First-principles data

When moissanite-6H (SiC) (initial structure: P63mc, variant 2) is calculated with revTPSS, the volume is 10 Å³ per atom. As measured, it has a volume of 10.36 Å³/atom (6-layer polytype, diffraction).

When ordered CdS0.5Se0.5 (P3m1) (P3m1 ordered phase, 12% dissimilar pairs) is calculated with PET-MAD-S 1.6 (machine-learned potential), the formation energy is -0.8 eV per atom.

We ran HSE06+D3(BJ)-ATM on the copper gallium scandium oxide Cu2GaScO4 (P-3m1) (lattice parameters set to Cu2GaAlO4 values) and found that its calculated smallest direct gap is 3.309 eV.

We ran PBEsol on GeO2 (P6422) and found that its density is 3.526 g/cm³ and its lattice constant a is 5.381 Å. Experimentally, GeO2 (tetragonal, P42/mnm) has a density of 6.28 g/cm³ (single crystal).

We ran PBEsol on intermetallic FePtNi (P3m1) (-1.5% biaxial strain parallel to (0001)) and found that its calculated band gap is 0.0 eV.

We ran GFN1-xTB (tight binding) on ordered Ge0.25Si0.75 (P3m1) (+1.2% biaxial strain parallel to (0001)) and found that its calculated smallest direct gap is 0.606 eV.

When tetragonal WO3 (P4/nmm) (ε_[001] = +1.5%, uniaxial) is calculated with PW91 (remark: doubtful), the electron effective mass is 0.24 electron masses. As measured, unstrained WO3 (P21/c) has an electron mass of 0.9 m_e (298 K, approximate value).

We ran GW (G0W0@PBE) on ordered AlSe0.5S0.5 (Pmn21) (under uniaxial strain of +1% in the [001] direction, other dimensions fixed) and found that its calculated band gap is 2.7 eV.

When the strontium copper oxide Sr2CuO3 (Immm) (ε_[010] = -1.5%, uniaxial) is calculated with revTPSS, the density of states within about 0.2 eV of the Fermi level is 0.121 states/eV per atom.

When ordered CdS0.6Te0.4 (I-4m2) is calculated with PBE, the formation energy is -0.5 eV per atom.

When a sheet of Mo2S3Te (-1.5% biaxial strain in its plane) is calculated with HSE06@PBE, the calculated smallest direct gap is 2.087 eV.

We ran PBEsol on In (R-3m) and found that its density is 7.330 g/cm³. In experiments on In (A6, I4/mmm), the density is 7.31 g/cm³ (298 K).